crystal  observed  theory  bulk elastic modulus [GPa]
NaCl-type yttrium monoantimonide  bulk modulus = 58 GPa (synchrotron powder X-ray diffraction under pressure)  rev-vdW-DF2  64